Calculations on Fe3Co2Pt (P-3m1) with rSCAN yield a density of electronic states g(E) within roughly 0.2 eV on either side of the Fermi level of 0.881 states/eV per atom, a spin polarization near the Fermi level of -69.82 % and a largest on-site spin moment of 3.124 Bohr magnetons.
With DFT (LDA), we obtain for MoZrS4 (P-6m2, #187) (-2.4% isotropic strain within the (0001) plane) a lowest ω_opt(Γ) (< 0 if imaginary) of 26.01 cm^-1.
With DFT (LDA), we obtain for BiAgO2 (C2/m, #12) a crystal density of 8.368 g/cm^3, an average nearest-neighbour interatomic distance of 2.044 angstrom, a lattice constant a of 12.21 angstrom, a b lattice parameter of 3.500 angstrom, a unit cell dimension c of 6.548 angstrom and a β (conventional cell) of 98.27 °.
Calculations on Mg2SSe (P-4m2) (-1% uniaxial strain along [110]) with vdW-DF2 yield a computed bandgap of 2.70 eV.
Calculations on zincblende cadmium selenide with PBE0 yield a computed direct band gap of 2.056 eV. In the lab, it shows a band gap of 1.7 eV (zincblende, 300 K).
Calculations on 1T-hafnium diselenide with DFT (LDA) (remark: without LO-TO splitting) yield a highest optical phonon frequency at Γ of 220 cm^-1.
With DFT-PBEsol, we obtain for Cu3Au-type Pt3Mn (AFM, alternating (110) planes) a density of electronic states g(E) within roughly 0.4 eV on either side of the Fermi level of 0.841 states/eV per atom, a largest on-site spin moment of 3.545 Bohr magnetons and an energy difference ΔE with respect to the ferromagnetically initialised state of 14.51 meV per Mn atom. Measurements on Pt3Mn (Pm-3m) find an ordered moment of 3.72 μB (for Mn, Mn site, incompletely ordered alloy, polarized neutron diffraction).
Calculations on ThRb2F6 (P-62m, #189) (in the K2ThF6 lattice) with DFT (r2SCAN) yield a computed direct band gap of 7.412 eV.
Calculations on Ga5P3As2 (R3m) with DFT (r2SCAN) yield a computed direct band gap of 1.466 eV. Measurements on GaP0.6As0.4 (alloy, F-43m) find a smallest direct gap of 2.16 eV (polycrystal, 1e+17 carriers per cm³, 300 K, electroreflectance).
With RPBE, we obtain for B2 CdAu (Pm-3m) a mean atomic volume of 20.1 A^3/atom. In the lab, it shows a volume of 18.30 Å³/atom (diffraction).
Calculations on GeBiSbTe4 (P2, #3) (+1.2% isotropic strain within the (001) plane) with DFT (LDA) yield a total energy per atom referenced to zero strain of 1.476 meV per atom and an average in-plane stress (tensile positive) of 0.586 GPa.
Calculations on Mo2Se3Te (P3m1, #156) (-1.5% isotropic strain within the (0001) plane) with PET-OMat-S+D3(BJ) (machine-learned potential) yield a mean atomic volume of 20.3 A^3/atom.